Computed values

At the r2SCAN+rVV10 level, Na2ZnSiS4 (space group I-4) shows a mean atomic volume of 21.6 Å3/atom.
According to r2SCAN+rVV10, Be2 Mg3 Te5 (space group Cmc21) has a mean atomic volume of 28.6 Å3/atom.
According to r2SCAN+U, F5 Mn2 (space group Imma) has a mean atomic volume of 14.8 Å3/atom.
At the r2SCAN+U level, LiCr3O4 (space group Cmmm) shows a mean atomic volume of 11.3 Å3/atom.
At the DFT-r2SCAN level, Ni1 Ti1 V1 Zn1 (space group F-43m) shows a mean atomic volume of 13.5 Å3/atom.
At the DFT-r2SCAN level, MgCuAs (space group P-3) shows a mean atomic volume of 20.2 Å3/atom. Experimentally, MgCuAs (P4/nmm) has a volume of 16.31 Å³/atom (diffraction).
According to DFT-r2SCAN, As1 Ba1 F1 Hg1 (space group P4/nmm) has a mean atomic volume of 23.4 Å3/atom.
According to DFT-PBEsol, cesium hexafluorozirconate (space group P-3m1) has a mean atomic volume of 19.4 Å3/atom. When it is measured, the volume is 19.81 Å³/atom (diffraction).
At the DFT-r2SCAN level, Li2 O3 Re1 (space group C2/m) shows a mean atomic volume of 8.6 Å3/atom. Experiment gives Li2 O3 Re1 (R3c) a volume of 8.79 Å³/atom (diffraction).
At the DFT-r2SCAN level, potassium lanthanum sulfide (space group R-3m) shows a mean atomic volume of 29.2 Å3/atom. In the lab, it shows a volume of 28.79 Å³/atom (300 K, diffraction).
At the r2SCAN+rVV10 level, Au1 Cl1 I2 (space group P21/m) shows a mean atomic volume of 31.8 Å3/atom.
At the DFT-PBE level, Ca2LaPt (space group Pnma) shows a mean atomic volume of 31.6 Å3/atom.
At the DFT-r2SCAN level, Li2 O6 Sb1 Ta1 (space group Pnn2) shows a mean atomic volume of 11.1 Å3/atom.
At the DFT-r2SCAN level, LiMn2Sn2S8 (space group C2) shows a mean atomic volume of 20.6 Å3/atom.
At the r2SCAN+rVV10 level, Cu1 F6 Pt1 (space group P-1) shows a mean atomic volume of 11.7 Å3/atom. Measurements on it find a volume of 12.28 Å³/atom (diffraction).
At the DFT-r2SCAN level, Cu2CdZrTe4 (space group P-42m) shows a mean atomic volume of 30.3 Å3/atom.